Computed values

At the r²SCAN level, tetragonal MgPt2In (space group I4/mmm, tetragonal) shows a bulk resistivity at room temperature of 4.4 micro-ohm cm.
At the r²SCAN level, InAlGa2Sb4 (space group I-4) shows an average electron effective mass of 0.04 m_e.
According to r2SCAN+D3(BJ), monoclinic MgBiSbF8 (space group Cm, monoclinic) (remark: doubtful) has a unit cell dimension c of 4.842 angstrom.
At the HSE level, tetragonal BaNbRhAs2 (space group I-4m2, tetragonal) shows a computed bandgap energy of 0.00 eV.
At the MACE-MPA-0+D3(BJ) (machine-learned potential) level, rhombohedral CdMg4S2Se3 (space group R3m, rhombohedral) shows an E_f of -1.19 eV/atom.
According to evGW@r2SCAN, monoclinic AgHg2GaSe3S (space group Cm, monoclinic) has a computed bandgap energy of 0.48 eV.
At the r²SCAN level, W7Ge (space group Pm-3) (on the lattice of V7Ge) shows a λe-ph of 0.500 and a 300 K electron mean free path of 6.331 nm.
According to HSE, monoclinic CuPtAg4 (space group C2/m, monoclinic) (remark: without LO-TO splitting) has a top zone-centre optical mode of 188 cm-1.
At the PET-OMat-S (machine-learned potential) level, Mg2Co3In (space group Cmmm) shows an average volume per atom of 14.4 Å3/atom.
At the HSE level, orthorhombic NbVFe (space group Imma, orthorhombic) shows a DOS within ~0.2 eV of EF of 0.485 states/eV per atom.
Experimentally, GaS (3-layer polytype, R-3m) has a band gap of 2.55 eV (film, room-temperature photoluminescence). At the DD-RSH-CAM level, GaS (space group R-3m) shows a computed minimum direct band gap of 3.099 eV.
According to B3PW91, trigonal Ga4Al2As5Sb (space group P3m1, trigonal) has a computed bandgap energy of 1.06 eV.
At the optB88-vdW level, tetragonal Ba2HFI2 (space group P-4m2, tetragonal) shows a lowest optical-branch frequency at the BZ center (negative for an imaginary mode) of 67.29 cm-1.
At the DFT-LDA level, GaBNAs (space group Pmc21) shows a computed bandgap energy of 0.00 eV.
According to GGA-PBEsol, tetragonal Ti2MoNi (space group P4/mmm, tetragonal) has a bulk modulus B0 of 175 GPa.
According to HSE, tetragonal Ga3P2As (space group I-4m2, tetragonal) (-1% biaxial strain in the (001) plane) has an average volume per atom of 20.9 Å3/atom.
At the r2SCAN+D3(BJ)-ATM level, BaSrCl4 (space group R-3m) shows a directional harmonic mean hole mass ⟨1/mh*⟩⁻¹ of 1.270 m_e.
In experiments on Tl2PtCl6 (Fm-3m), the volume is 25.79 Å³/atom (diffraction). According to PET-OMAD-S (machine-learned potential), cubic thallium hexachloroplatinate (space group Fm-3m, cubic) has an average volume per atom of 25.1 Å3/atom.
According to HSE, ε-tantalum nitride (space group P-62m, hexagonal) (-1.6% biaxial strain in the (0001) plane) (remark: without LO-TO splitting) has a top zone-centre optical mode of 752 cm-1.
According to GGA-PBEsol, rhombohedral SrReF6 (space group R-3, rhombohedral) has a computed bandgap energy of 1.59 eV.
According to DFT-LDA, rhombohedral RbScTe2 (space group R-3m, rhombohedral) has an average volume per atom of 31.4 Å3/atom.
According to DFT-LDA, hexagonal dihafnium selenide (space group P63/mmc, hexagonal) has an average volume per atom of 19.8 Å3/atom.
At the r²SCAN level, orthorhombic NbMo2Al (space group Ama2, orthorhombic) (on the lattice of WMo2Al) shows an average nearest-neighbour interatomic distance of 2.545 angstrom and an average distance from the Nb site to its 14 nearest neighbors of 2.881 angstrom.
At the PET-MAD-S 1.6 (machine-learned potential) level, cubic PdCu4Sn (space group F-43m, cubic) shows a bulk modulus B0 of 123 GPa.